First-principles data

| Compound | Space group | Case | Functional | Remark | Result | measured |
|---|---|---|---|---|---|---|
| In$_{3}$GaPSb$_{3}$ | R3m | at 2 GPa | r2SCAN | - | volume 30.1 Å³ per atom | - |
| ScLiSe$_{2}$ | R3m | - | PET-OMAD-S (machine-learned potential) | without LO-TO splitting | top optical phonon 413 cm⁻¹ | - |
| nitratine (nitrate of soda) | R$\bar{3}$c | - | PBEsol | without LO-TO splitting | top optical phonon 1388 cm⁻¹ | NaNO3 (R-3c): highest zone-centre phonon = 1384 cm⁻¹ (powder, film, micro-Raman) |
| Li$_{2}$GaBO$_{4}$ | I$\bar{4}$ | - | MACE-MPA-0 (machine-learned potential) | - | elastic constant C44 107.2 GPa; Poisson's ratio (Hill average) 0.249; longitudinal speed of sound in a polycrystal 7.514 km/s; transverse speed of sound in a polycrystal 4.343 km/s; elastic Debye temperature 683.4 K | - |
| In$_{2}$AlGaB$_{2}$As$_{6}$ | P1 | - | optB88-vdW | - | calculated band gap 0.32 eV | - |
| Zn$_{3}$Sc$_{2}$O$_{6}$ | R3m | - | PBEsol | doubtful | lattice thermal conductivity along the c axis at 300 K 5.865 W/(m K) | - |
| Ti$_{2}$MoNi | P4/mmm | - | PBEsol | - | elastic constant C33 287.0 GPa; elastic constant C44 39.64 GPa; Poisson's ratio (Hill average) 0.368; longitudinal speed of sound in a polycrystal 5.754 km/s; transverse speed of sound in a polycrystal 2.627 km/s; elastic Debye temperature 363.8 K | - |
| BaMgIn$_{3}$ | I4mm | - | PET-OMAD-S (machine-learned potential) | - | energy of formation -0.36 eV per atom | - |
| SrPbCu$_{2}$O$_{2}$S$_{2}$ | P3m1 | - | r²SCAN+rVV10 | - | volume 18.0 Å³ per atom | - |
| L12 TaRh3 | Pm-3m | -1.2% uniaxial strain along [001] | HSE06 | - | lowest optical phonon at the zone centre (negative if imaginary) 127.2 cm⁻¹ | - |
| B$_{3}$Al$_{2}$P$_{2}$Sb$_{3}$ | R3m | - | HSE06 | - | mean electron mass 0.34 electron masses | - |
| Mg5SSeTe3 | R3m | - | SCAN+rVV10 | - | volume 29.4 Å³ per atom | - |